Calculations on t-zirconium dioxide (uniaxially strained by +1% along [001]) with GW (G0W0 from LDA) yield a theoretical band-gap energy of 5.81 eV. As measured, unstrained ZrO2 (tetragonal, P42/nmc) has a band gap of 5.8 eV.
Calculations on Ni$_{3}$CdGe$_{4}$O$_{8}$ in Pm with HSE06 (remark: not the ground state) yield a theoretical band-gap energy of 0.00 eV.
With PBE, we obtain for Pt$_{6}$ZnSn in P4/mmm (uniaxially strained by +2.4% along [001]) a theoretical band-gap energy of 0.00 eV.
Calculations on CoIrTi$_{2}$CuAl$_{5}$ in Pm with PBE yield a theoretical band-gap energy of 0.00 eV.
Calculations on NaLiAu$_{2}$Ge$_{2}$ in Imm2 (+0.8% (100) biaxial strain) with PBE+D3 yield a theoretical band-gap energy of 0.00 eV.
Calculations on GaAlN$_{2}$ in P3m1 (under biaxial strain of +2% in the (0001) plane, other dimensions fixed) with HSE06@PBE yield a theoretical band-gap energy of 3.81 eV.
Calculations on Fe$_{3}$Zn in Pm-3m with WC yield a theoretical band-gap energy of 0.00 eV.
Calculations on SnPtS$_{4}$ in P2/m with r2SCAN+rVV10 yield a theoretical band-gap energy of 1.20 eV.
Calculations on In$_{8}$Te$_{3}$Se$_{3}$S$_{2}$ in P3m1 (uniaxially strained by -2.4% along [1-100]) with PBE+D3(BJ) yield a theoretical band-gap energy of 0.18 eV.
Calculations on Hf$_{2}$S$_{2}$SeTe in Cm with r2SCAN+D3(BJ) yield a theoretical band-gap energy of 0.00 eV.
Calculations on ZrNbCN in P4/mmm with optB88-vdW yield a theoretical band-gap energy of 0.00 eV.
Calculations on 2H delafossite InCuO$_{2}$ (at p = 3 GPa) with GW (G0W0 from PBE) yield a theoretical band-gap energy of 1.43 eV.
Calculations on P-gold(I) bromide (-1.2% (001) biaxial strain) with HSE06 yield a theoretical band-gap energy of 2.08 eV.
With PBE, we obtain for CaPbHfTiO$_{6}$ in I-4 (under biaxial strain of +2% in the (110) plane, other dimensions fixed) a theoretical band-gap energy of 2.50 eV.
With PBEsol, we obtain for CdHgTe$_{2}$ in P3m1 (at p = 2 GPa) (remark: doubtful: so small a gap may close between the k-points) a theoretical band-gap energy of 0.04 eV.
Calculations on Y$_{3}$Sc$_{2}$In$_{3}$N$_{8}$ in Pm (under uniaxial strain of +3% in the [010] direction, other dimensions fixed) with HSEsol yield a theoretical band-gap energy of 2.13 eV.
Calculations on Ca2InTaO6 in I4/m with LAK yield a theoretical band-gap energy of 4.80 eV.
With optB88-vdW, we obtain for HfSnO$_{4}$ in Cmmm (uniaxially strained by +2.4% along [001]) a theoretical band-gap energy of 2.36 eV.
Calculations on Ba2CuO2Cl in R-3m (+2% biaxial strain in the (0001) plane, other dimensions held) with LAK yield a theoretical band-gap energy of 2.66 eV.
With PBE0@PBE, we obtain for In$_{2}$SeS in P-6m2 (-1% (0001) biaxial strain) a theoretical band-gap energy of 2.14 eV.
With MS2, we obtain for MgZnS$_{2}$ in Cm a theoretical band-gap energy of 3.33 eV.
With RPBE+D3, we obtain for Cd$_{2}$SeTe in P-4m2 a theoretical band-gap energy of 0.77 eV.
With PBE+D3(BJ), we obtain for Mg$_{2}$ZnO$_{3}$ in C2/m (C2/m ordering, 50% unlike pairs) a theoretical band-gap energy of 2.69 eV.
With HSE06@PBE, we obtain for In$_{2}$GaAlO$_{6}$ in P-6m2 (-1.5% (0001) biaxial strain) a theoretical band-gap energy of 3.29 eV.
With LDA, we obtain for magnesium chloride in C2/m (in the CoCl$_{2}$ lattice) a theoretical band-gap energy of 5.21 eV. As measured, unstrained MgCl2 (R-3m) has a band gap of 9.2 eV.
Calculations on Ba$_{2}$ZrTiO$_{6}$ in P4/mmm (uniaxially strained by +2% along [001]) with PBEsol0 yield a theoretical band-gap energy of 3.95 eV. Measurements on unstrained Ba2ZrTiO6 (alloy, Pm-3m) find a band gap of 3.3 eV (diffuse reflectance).
Calculations on Li2TaNbO6 in Fm-3m (at 2.5 GPa) with HSE06@PBE yield a theoretical band-gap energy of 3.90 eV.
Calculations on NbMoCo$_{6}$ in P-6m2 (at p = 2.5 GPa) with r²SCAN yield a theoretical band-gap energy of 0.00 eV.
Calculations on wurtzite indium phosphide (uniaxially strained by +4.5% along [0001]) with revPBE (remark: doubtful: the gap is so narrow that the bands may be crossed or inverted) yield a theoretical band-gap energy of 0.14 eV. In the lab, InP (P63mc) shows a band gap of 1.42 eV (nanostructure, 300 K, photoluminescence).
Calculations on BaSr$_{2}$Sn$_{3}$O$_{9}$ in P-3m1 with HSE06 yield a theoretical band-gap energy of 2.46 eV.
Calculations on hafnia in Pca2$_{1}$ with PBEsol yield a theoretical band-gap energy of 4.33 eV. As measured, HfO2 (phase not stated) has a band gap of 5.8 eV (approximate).
Calculations on Sr$_{2}$CuO$_{2}$Br$_{2}$ in I4/mmm (+2.4% (100) biaxial strain) with PBE+D3(BJ) yield a theoretical band-gap energy of 0.00 eV.